Computed values

crystal, symmetry, system, experiment, theory, remark, result
Ga3AlP4, P3m1, -1% uniaxial strain along [0001], -, GGA-PBEsol, -, "hole mass (harmonic mean over directions) 0.298 m_e; energy relative to the unstrained cell 1.152 meV/atom; uniaxial stress, positive in tension -1.739 GPa"
Hf2BaSrO6, #123, -, -, HSE, -, theoretical band gap 5.23 eV
MnHg5Se2Te4, #8, -, -, GGA-PBE, -, volume 33.6 Å³/atom
Al4CuRh, #65, -, -, GGA-PBEsol, -, volume 16.2 Å³/atom
HfSn3S8, R-3m, -, -, GGA-PBEsol, -, mean electron mass 0.41 m_e
Mo2W2S3Se5, #156, ε_biax = -1.5% in the (0001) plane, -, PBE+D3(BJ), -, volume 18.3 Å³/atom
Pb3ZrTi2O9, Cmm2, -, -, GGA-PBE, -, hole mass (harmonic mean over directions) 0.591 m_e
SnCuAuPd3, #156, -, -, GGA-PBE, -, density 11.94 g/cm³; mean distance to the nearest neighbour 2.699 Å; lattice constant a 4.485 Å; lattice constant c 5.576 Å; mean distance from the Cu site to its 11 nearest neighbours 2.838 Å
SnVS4, #164, -, -, PBE+D3(BJ), -, lattice constant a 3.473 Å; lattice constant c 11.26 Å; density 4.204 g/cm³; mean distance to the nearest neighbour 2.470 Å; shortest distance from S to its first shell of neighbours 2.408 Å; longest distance from S to its first shell of neighbours 2.532 Å
Co3Ti3Ge2Si, #174, -, -, SevenNet-0 (machine-learned potential), without LO-TO splitting, top optical phonon 354 cm-1
Ta2TiVC4, C2/m, +2.4% uniaxial strain along [010], -, r²SCAN, -, density of states within about 0.2 eV of the Fermi level 0.406 states/eV per atom
ordered GaSe0.5S0.5, -, ultrathin sheet, -, PBE+D3(BJ), -, theoretical band gap 2.19 eV
AlGa2BAs4, #6, +1.5% [100] uniaxial strain, -, MACE-MPA-0 (machine-learned potential), -, volume 21.1 Å³/atom
ordered AlP0.2As0.8, #160, -, -, r²SCAN, -, mean electron mass 0.32 m_e
Sn2Si7C, #1, ε_biax = -2.4% in the (001) plane, -, r²SCAN, -, volume 19.4 Å³/atom
GaInO3, #148, -2.4% [1-100] uniaxial strain, unstrained GaInO3 (P63/mmc): volume = 11.42 Å³/atom (diffraction), GGA-PBE, -, volume 11.5 Å³/atom
Hf3PtSi4, Pm, on the lattice of Ti3PtSi4, -, vdW-DF, -, density of states within about 0.2 eV of the Fermi level 0.396 states/eV per atom
InAlN2, P3m1, -, "Al0.5In0.5N (alloy, wurtzite, P63mc): optical gap = 2.56 eV (film, sputtered on sapphire, degenerate n-type 10^20-10^21 cm-3, Burstein-Moss shifted)", GGA-PBE, -, theoretical smallest direct gap 1.032 eV
BiSnSbTe4, -, ultrathin sheet, -, GGA-PBEsol, -, hole mass (harmonic mean over directions) 0.444 m_e
KNa2S3, #38, -, -, GGA-PBE, -, theoretical smallest direct gap 1.646 eV
Ga4TeSe3, P3m1, +1.5% shear strain between [1-100] and [0001], -, PBE+D3(BJ), -, hole mass (harmonic mean over directions) 0.150 m_e; energy relative to the unstrained cell 0.189 meV/atom; shear stress 0.149 GPa
Sn2K2Se5, #15, -, -, GGA-PBEsol, -, lattice constant a 11.55 Å; lattice constant b 8.204 Å; lattice constant c 11.88 Å; density 4.403 g/cm³; mean distance to the nearest neighbour 2.724 Å; β of the conventional cell 107.8 °
ZnSn2CdO4, #99, -, -, PBE+D3(BJ), -, volume 15.3 Å³/atom
GaIn2N3, #8, -, -, PBE+D3, -, volume 14.6 Å³/atom